Computed values

Ni$_2$Se in R-3m, rhombohedral by r2SCAN+rVV10 => computed band gap 0.00 eV
Ru$_3$Mn$_3$BAs$_2$ in P-6, hexagonal by DFT (r2SCAN) (remark: the magnetic order is undecided) => net spin moment 1.42 Bohr magnetons per atom
PbSrI in P4/nmm, tetragonal by DFT (r2SCAN) => crystal density 6.44 g/cm³, cohesive energy per atom 3.13 eV atom⁻¹, DOS at the Fermi level 0.37 per eV per atom
MgMoO$_6$Se in P2$_1$3, cubic by r2SCAN+U => volumetric elastic modulus 44 GPa, shear modulus G 21 GPa, Young's modulus 54 GPa
Ba2SrCl6 in P-3m1 by hybrid DFT (HSE06) => computed minimum direct energy gap 6.78 eV
Li5Pd2 in Ibam by DFT (r2SCAN) => net spin moment 0.00 Bohr magnetons per atom
HfICl in Pnma, orthorhombic by HSEsol => heat of formation -1.28 eV atom⁻¹
brannerite-type V$_2$ZnO$_6$ by r2SCAN+U => crystal density 4.37 g/cm³, signed distance to the hull of all other phases (positive above) 1 meV/atom; vs observed: V2ZnO6 (C2): density = 4350 kg/m³
YLaS$_3$ in Cmc2$_1$, orthorhombic by r2SCAN+rVV10 => crystal density 4.48 g/cm³, signed distance to the hull of all other phases (positive above) 117 meV/atom, cohesive energy per atom 5.94 eV atom⁻¹
Fe3Cr7O16 in P1 by hybrid DFT (HSE06) => computed minimum direct energy gap 1.33 eV, crystal density 5.11 g/cm³
AgSbCl$_6$ in R-3, rhombohedral by hybrid DFT (HSE06) => computed band gap 2.17 eV
tetragonal TlSe by DFT (r2SCAN) => cell volume per atom 29.4 Å³/atom; vs observed: volume = 28.02 Å³/atom (diffraction)
Rb$_2$O in R-3m, rhombohedral by vdW-DF3-opt2 => crystal density 3.68 g/cm³, signed distance to the hull of all other phases (positive above) 34 meV/atom; vs observed: Rb2O (Fm-3m): density = 4 g/cm³
Al$_2$Ba$_2$KF$_{11}$ in I4/mmm, tetragonal by DFT (r2SCAN) => cell volume per atom 15.5 Å³/atom
Ti3Fe5Si2 in P4/mbm by DFT (r2SCAN) (remark: the magnetic order is undecided) => net spin moment 0.36 Bohr magnetons per atom
MnV3O5 in P-1 by r2SCAN+U => heat of formation -2.27 eV atom⁻¹
CuZr$_2$P in P2$_1$/m, monoclinic by DFT (PBEsol) => cell volume per atom 16.6 Å³/atom
CoPO$_4$·H$_2$O in C2/c, monoclinic, non-spin-polarized by r2SCAN+U => crystal density 3.74 g/cm³
Nb2Br5Cl3 in Cc, no spin by r2SCAN+D4 => crystal density 4.18 g/cm³
Th$_2$GdAs$_2$Te in P6$_3$/mmc, hexagonal by r2SCAN+rVV10 (remark: the magnetic order is undecided) => maximum on-site magnetic moment 7.04 μ_B, magnetisation μ$_{0M}$ 0.00 T, magnitude of the spin polarisation of the Fermi-level density of states 0.0 %, E(lowest non-FM order) − E(FM) -3 meV per magnetic atom
Cs3PtI in R3c by r2SCAN+rVV10 => crystal density 4.68 g/cm³, signed distance to the hull of all other phases (positive above) 105 meV/atom, cohesive energy per atom 2.67 eV atom⁻¹
NbYSrBaO$_6$ in F-43m, cubic by GW (G0W0@r2SCAN) => computed band gap 4.97 eV
Li5SbS in R3m by DFT (r2SCAN) => crystal density 2.56 g/cm³, signed distance to the hull of all other phases (positive above) 111 meV/atom, cohesive energy per atom 2.87 eV atom⁻¹
Li3SbS4 in I-42m by DFT (r2SCAN) => cell volume per atom 21.8 Å³/atom